DFT results

formula; space group; system; theory; remark; result; lab value
ZnScGaO4; P4122, tetragonal; -; r²SCAN; -; "density ρ 5.23 g cm⁻³; energy relative to competing phases 43 meV atom⁻¹; cohesion energy 5.39 eV atom⁻¹"; -
GaAlO3; Pna21; -; r²SCAN; -; "lattice thermal conductivity along the a axis at 300 K from the Boltzmann transport equation with r2SCAN 4.85 W/mK; κL along b at 300 K (r2SCAN, phonon BTE) 3.95 W/mK; lattice thermal conductivity along the c axis at 300 K (BTE, r2SCAN) 4.08 W/mK; phonon MFP at 50% of cumulative κL at 300 K from the Boltzmann transport equation with r2SCAN 29.6 nm; isotopically pure average lattice thermal conductivity at 300 K (r2SCAN, BTE) 4.34 W/mK; Γ_4ph/Γ_total of heat-carrying phonons at 300 K (r2SCAN, BTE) 10.7 %"; -
Sc4Ru7Ge6; Im-3m, cubic; -; HSE06, intrinsic part, bands filled at 300 K; -; "spin Hall conductivity σSH from the HSE06 hybrid functional 491 ħ/e S/cm; HSE06 spin Hall conductivity with spin polarization parallel to the spin current 0 ħ/e S/cm"; -
In2Si2O7; C2/m; -; r2SCAN, harmonic; -; "lowest Γ-point optical phonon frequency (r2SCAN, negative if imaginary) 110 cm⁻¹; r2SCAN wavenumber of the highest optical mode at Γ excluding the non-analytical term 1153 cm⁻¹; minimum r2SCAN phonon frequency at cell-doubling zone-boundary points (negative if imaginary) 69 cm⁻¹; r²SCAN minimum phonon frequency (negative if imaginary, otherwise set to 0) 0 cm⁻¹; maximum phonon frequency (r2SCAN) 1214 cm⁻¹; average phonon frequency ⟨ω⟩ calculated with r2SCAN 458 cm⁻¹"; highest zone-centre phonon = 1175 cm⁻¹ (infrared spectroscopy)
Ti5Os; C2/m; (31-2) surface; r²SCAN; -; surface energy γ 2.2 J/m^2; -
In4AsP3; Amm2; -; DD-RSH-CAM with spin-orbit coupling; -; calculated smallest vertical gap relative to the band gap Eg, both from DD-RSH-CAM 0.00 eV; -
Pt7Sb; Fm-3m, cubic; -; r²SCAN; -; "ratio of the two largest principal plasma energies (smaller/larger) 1; planar-surface αs 32 %; daylight transmittance at a film thickness of 10 nm 18 %; plasmonic FOM (−Re ε/Im ε) at 532 nm 0.343; 532 nm reflectivity 63 %; reflectance contrast between polarisations at 532 nm 0 points"; -
LaGeBi; Cmcm, orthorhombic; -; DFT-LDA; -; B0 68 GPa; -
Ga2SiSe; I-42d; -; r²SCAN; -; formation energy -0.3 eV atom⁻¹; -
Ba2NiRuO6; P-3m1, trigonal; -; r²SCAN; -; B0 133 GPa; -
Ag2RuF6; C2/m, monoclinic; -; r²SCAN; -; V/N 15 Å³/atom; -
La3GaSe6; Cmc21, orthorhombic; -; r²SCAN; -; "lattice thermal conductivity along the a axis at 300 K from the Boltzmann transport equation with r2SCAN 1.96 W/mK; κL along b at 300 K (r2SCAN, phonon BTE) 1.64 W/mK; lattice thermal conductivity along the c axis at 300 K (BTE, r2SCAN) 2.16 W/mK; phonon MFP at 50% of cumulative κL at 300 K from the Boltzmann transport equation with r2SCAN 50.7 nm; isotopically pure average lattice thermal conductivity at 300 K (r2SCAN, BTE) 1.93 W/mK; Γ_4ph/Γ_total of heat-carrying phonons at 300 K (r2SCAN, BTE) 4.8 %"; -
Tm2MgGe2; P4/mbm; -; r²SCAN; -; "ratio of the two largest principal plasma energies (smaller/larger) 0.73; planar-surface αs 53 %; daylight transmittance at a film thickness of 10 nm 22 %; plasmonic FOM (−Re ε/Im ε) at 633 nm 0.00; 633 nm reflectivity 48 %; reflectance contrast between polarisations at 633 nm 9 points"; -
D022 niobium trialuminide (001) surface; I4/mmm, tetragonal; -; r²SCAN; -; surface energy γ 2.3 J/m^2; -
spinel-type Fe2AlO4; -; -; r²SCAN; -; mean screening shift of the O 1s core level 0.90 eV; -
Ag3Au2Sn (111) surface; Fddd, orthorhombic; -; r²SCAN; -; E_vac − EF 4.4 eV; -
HgCdBe2S4; I-42m; (101) surface; r2SCAN+rVV10; -; surface energy γ 0.7 J/m^2; -
ZnBeSe2; I-42d; -; strained cells' stresses (r2SCAN); -; longitudinal modulus CL as entered in AMSET 127 GPa; -
PbTi2O6; Pbcn, orthorhombic; temperature: 300; HSE; -; HSE06 lattice thermal conductivity κ_lat in the c direction at 300 K from the phonon Boltzmann equation 4.56 W/mK; -
strontium germanate; P-1, triclinic; -; r²SCAN; -; total magnetic moment per atom 0.0 μ_B/atom; -
Cu2Ti3O8; C2/m, monoclinic; -; r2SCAN+U; without scattering by spins; "a-axis lattice thermal conductivity κ_lat at 300 K (r2SCAN+U, phonon BTE) 3.06 W/mK; r2SCAN+U phonon thermal conductivity in the b direction at 300 K from the Boltzmann transport equation 4.35 W/mK; lattice thermal conductivity along the c axis at 300 K (BTE, r2SCAN+U) 3.79 W/mK; phonon thermal conductivity κph in the direction where it is highest, from the Boltzmann equation with r2SCAN+U at 300 K 4.35 W/mK; orientation-averaged κph at 300 K with all elements monoisotopic (Boltzmann transport, r2SCAN with a Hubbard U correction) 3.78 W/mK"; -
Sr2Ag2NiO2Se2; I4/mmm, tetragonal; -; r²SCAN; -; total magnetic moment per atom 0.0 μ_B/atom; -
TaGe; P213, cubic; -; r2SCAN, from the optical spectrum; -; conduction-electron plasma energy 4.35 eV; -
Sn4Se3S; Pm, monoclinic; -; r2SCAN+rVV10; -; formation energy -0.5 eV atom⁻¹; -